* monoclinic Ag2B2SSe3 in C2, ordering with C2 symmetry, 33% of pairs unlike: PBEsol (remark: doubtful) hole effective mass (harmonic mean over directions) 0.693 m_e
* tetragonal europium copper silicide EuCu2Si2 in I4/mmm: PBEsol magnetization M 1.3 μB/atom
* trigonal cesium cadmium cobalt hydride CsCdCoH6 in P312: DD-r2SCANH calculated smallest direct gap 4.804 eV
* monoclinic Ca3MgGe4O12 in Pm: HSE06 calculated smallest direct gap 4.246 eV
* hexagonal strontium niobium boride SrNbB4 in P6/mmm: PET-OMat-S (machine-learned potential) (remark: without LO-TO splitting) highest optical phonon frequency at Γ 746 cm^-1
* orthorhombic hafnium indium oxide Hf3InO in Cmcm, +1.5% equibiaxial strain in (001): r²SCAN V/N 18 Å³/atom
* tetragonal iron phosphide FeP in I4/mmm: LDA+U electronic DOS in a window of about ±0.4 eV centered on the Fermi energy 0.699 states/eV per atom, max. atomic spin moment m_s 3.213 μB; vs experiment: FeP (Pnma): ordered moment = 0.4 μB (for Fe, roughly, by neutron diffraction)
* tetragonal Pb2LiCuS2F2 in P-4m2: PBEsol calculated VBM–CBM gap 1.1 eV
* tetragonal Au-Zn compound Au5Zn3 in P4/mmm, +1% equibiaxial strain in (001): HSE06 V/N 16 Å³/atom
* monoclinic cobalt palladium iridium germanide CoPd2IrGe8 in C2, at 9 GPa: LAK electronic DOS in a window of about ±0.4 eV centered on the Fermi energy 0.247 states/eV per atom
* Na2AlH5 in P4/mmm, +3.6% biaxial strain in the (110) plane: EV93 electron effective mass m* 0.48 m_e
* orthorhombic In4AlP4Sb in Imm2, at 4 GPa: r²SCAN V/N 25 Å³/atom